Calculated properties

We ran optB88-vdW on 1T'-TaTe2 and found that its atomic volume is 28.2 Å³/atom. Measurements on TaTe2 (C2/m) find a volume of 26.32 Å³/atom (diffraction). We ran SevenNet-l3i5 (machine-learned potential) on W3MoGeSi7 (Cm) and found that its atomic volume is 13.9 Å³/atom. We ran GGA-PBE on CdMnSe2 (R-3m) (ε_[0001] = -1.5%, uniaxial) and found that its atomic volume is 21.7 Å³/atom. When CuNi4GaSe8 (F-43m) (biaxial ε_∥ = +1.5%, (110) plane) is calculated with GGA-PBEsol, the atomic volume is 18.6 Å³/atom. We ran SevenNet-0 (machine-learned potential) on RhPtCuAl (F-43m) (at 9 gigapascals) and found that its atomic volume is 13.4 Å³/atom. When Mo2BC (I-4m2) is calculated with GGA-PBEsol, the atomic volume is 9.9 Å³/atom. We ran r²SCAN on Hf3CN2 (C2/m) (biaxial ε_∥ = -3%, (001) plane) and found that its atomic volume is 11.3 Å³/atom. When MgZn3O4 (P4/mmm) is calculated with MACE-MPA-0 (machine-learned potential), the atomic volume is 10.1 Å³/atom. We ran SevenNet-l3i5 (machine-learned potential) on YGaN2 (P-4m2) and found that its atomic volume is 15.0 Å³/atom. When simple cubic Sn (initialized in Pm-3m symmetry) is calculated with optB88-vdW, the atomic volume is 31.4 Å³/atom. In the lab, Sn (I41/amd) shows a volume of 27.05 Å³/atom (diffraction). We ran DFT-LDA on GaBP2 (P-6m2) and found that its atomic volume is 19.9 Å³/atom. We ran MACE-MPA-0 (machine-learned potential) on Ca2AlTaO6 (I4/m) (at 8 gigapascals) and found that its atomic volume is 11.0 Å³/atom. We ran GGA-PBE on NiCuAl4 (P4/mmm) and found that its atomic volume is 15.8 Å³/atom. When Cu is calculated with GGA-PBE, the atomic volume is 12.2 Å³/atom. Experimentally, it has a volume of 11.81 Å³/atom (diffraction). We ran PET-MAD-S 1.6 (machine-learned potential) on Al4As3Sb (Pmm2) (biaxial ε_∥ = -0.8%, (100) plane) and found that its atomic volume is 24.2 Å³/atom. When Ga3AlN4 (R-3m) (-0.75% biaxial strain in the (0001) plane) is calculated with PET-OMat-S (machine-learned potential), the atomic volume is 9.3 Å³/atom.